First-principles data

| formula | space group | system | method | remark | calculated direct gap E$_g$,dir [eV] | measured |
|---|---|---|---|---|---|---|
| tetragonal ordered CsCl$_{0.5}$Br$_{0.5}$ | No. 99 | (001) plane strained biaxially by -1.5% | r2SCAN | - | 5.078 | - |
| orthorhombic Rb$_2$AgSb | No. 63 | (100) plane strained biaxially by +0.8% | HSE06@PBE | - | 1.850 | - |
| rhombohedral GeSb$_2$S$_4$ | No. 160 | +1% strain applied along the [0001] axis | rVV10 | - | 0.232 | - |
| YScAlN3 | Imm2 | on the lattice of YScGaN3 | PBEsol0 | - | 3.060 | - |
| NaLi3H4 | Pmmm | +1.5% biaxial strain in the (100) plane, other dimensions held | HSE06@PBE | - | 4.498 | - |
| hexagonal AlN | No. 194 | under 2 GPa | HSE06 | - | 3.819 | AlN (F-43m): smallest direct gap = 5.93 eV (film, spectroscopic ellipsometry) |
| monoclinic GePb$_2$O$_6$ | No. 5 | - | GW (G₀W₀@PBE) | - | 0.548 | - |
| orthorhombic ordered Ta$_{1.5}$Nb$_{0.5}$O$_5$ | No. 25 | - | PBE0@PBE | - | 4.945 | - |
| cubic NaTaO$_3$ | - | -1.5% strain applied along the [001] axis | PBE+SOC | - | 2.755 | unstrained NaTaO3 (orthorhombic, Pnma): band gap = 4.1 eV (direct) |
| zinc blende Si$_{0.5}$Sn$_{0.5}$ | - | - | optB88-vdW | - | 0.387 | - |
| trigonal ordered Cd$_{0.5}$Zn$_{0.5}$O | No. 156 | at the lattice parameters of MgZnO$_2$ | HSEsol | - | 1.435 | - |
| tetragonal SnSi$_2$Ge$_3$ | No. 119 | (001) plane strained biaxially by +1% | PBE | doubtful: the gap is so narrow that the bands may be crossed or inverted | 0.069 | - |
| rhombohedral ordered Hg$_{0.5}$Zn$_{0.5}$S | No. 160 | - | B3LYP | - | 1.856 | - |
| tetragonal ordered Hf$_{0.5}$Ti$_{0.5}$Se$_2$ | No. 141 | - | HSE06 | - | 1.630 | - |
| rhombohedral ordered Sn$_{0.2}$Si$_{0.8}$ | No. 160 | - | PBE | doubtful: the gap is so narrow that the bands may be crossed or inverted | 0.258 | - |
| Ga3Al3NP5 | Pmm2 | - | HSE06@PBE | - | 1.869 | - |
| trigonal ordered Mg$_{0.5}$Cd$_{0.5}$Te | No. 156 | - | r2SCAN0 | - | 3.149 | - |
| Y2AlN3 | P63mc | - | r2SCAN | - | 2.782 | - |
| defect chalcopyrite CdGa$_2$S$_4$ | No. 82 | - | PW91 | - | 2.154 | smallest direct gap = 3.44 eV (direct, optical absorption) |
| orthorhombic ordered ZnS$_{0.875}$Se$_{0.125}$ | No. 42 | - | HSE06 | doubtful | 1.759 | - |
| Ge3SiO8 | P2 | +3% uniaxial strain along [100] | HSE06@PBE | - | 3.824 | - |
| monoclinic Cs$_4$PdNiBi$_4$ | No. 12 | - | PBEsol | - | 0.280 | - |
| trigonal Pb$_2$MgS$_2$Se | No. 164 | (0001) plane strained biaxially by +1% | PBE0 | - | 1.862 | - |
| Zr3TiO8 | Amm2 | at 12 GPa | PBEsol | - | 2.886 | - |